Simulation summary

Crystal; Symmetry; Case; Functional; Remark; Average volume per atom [Å³/atom]; experiment
γ-CuBr; F-43m; -; PET-OMAD-S (machine-learned potential); -; 21.8; volume 23.09 Å³/atom (diffraction)
rhombohedral K2Br3; R-3c; at 6 GPa; CHGNet 0.3.0 (machine-learned potential); doubtful: it relaxed to a cell whose proportions differ from the given one's by over 8%; 28.6; -
rhombohedral Hf2TaZrN4; R-3m; -; GGA-PBEsol; -; 11.2; -
monoclinic ordered Ta0.2Nb0.8N; C2/m; at 15 GPa; r2SCAN meta-GGA; -; 10.4; -
monoclinic SnGeSb4Se8; Cm; biaxially strained by -1.5% in the (010) plane; PET-OMat-S (machine-learned potential); -; 28.6; -
monoclinic SnCu2O3; Cc; -; GGA-PBE; -; 14.7; -
rhombohedral ordered Mg0.75Zn0.25O; R-3m; -; r2SCAN meta-GGA; -; 9.4; -
trigonal Al4TeSeS2; P3m1; uniaxially strained by +1.5% along [1-100]; PBE+D3(BJ); -; 24.4; -